DFT results

| Formula | Space group | System | observed | Functional | Remark | Calculated band gap E_g [eV] |
|---|---|---|---|---|---|---|
| PbTi2Ba3O9 | Amm2 | at 8 GPa | - | mBJ | - | 2.28 |
| TaSbO5 | Pm | +1.6% biaxial strain in the (100) plane, other dimensions held | - | DFT-LDA | - | 1.06 |
| CuRbTe | P4/nmm | +1% biaxial strain in the (001) plane | - | GW (G0W0 from PBE) | - | 0.73 |
| WO3 | Pm-3m | -2% uniaxial strain along [001] | unstrained WO3 (phase not stated): band gap 2.8 eV (indirect, approximate) | GW (G0W0 from LDA) | - | 1.20 |
| GaAuRu2 | P4/mmm | - | - | vdW-DF-cx | - | 0.00 |
| PtIrCs4F12 | P-3m1 | - | - | HSE06+D3(BJ) | - | 2.21 |
| SnSb2O6 | R3 | - | - | HSE06 hybrid DFT | - | 2.35 |
| YScSi2O7 | C2 | - | - | rSCAN | - | 5.31 |
| AlInN2 | P3m1 | - | Al0.5In0.5N (alloy, wurtzite, P63mc): optical gap 2.56 eV (film, sputtered on sapphire, degenerate n-type 10^20-10^21 cm-3, Burstein-Moss shifted) | GW (G0W0 from PBE) | - | 1.91 |
| Zn3MgO4 | Pm | - | Mg0.25Zn0.75O (alloy, wurtzite, P63mc): band gap 3.8 eV (film, 300 K, optical absorption) | HSE06@PBE | - | 3.11 |
| ZnSe | - | on the lattice of ZnS | unstrained ZnSe (phase not stated): band gap 2.7 eV (300 K, direct; zincblende and wurtzite not distinguished) | PBE0@PBE | - | 3.88 |
| Sb2Te3 | R-3m | - | band gap 0.3 eV (300 K) | HSEsol | doubtful: the step to a band edge, which was taken from another method's bands, may not hold here | 0.00 |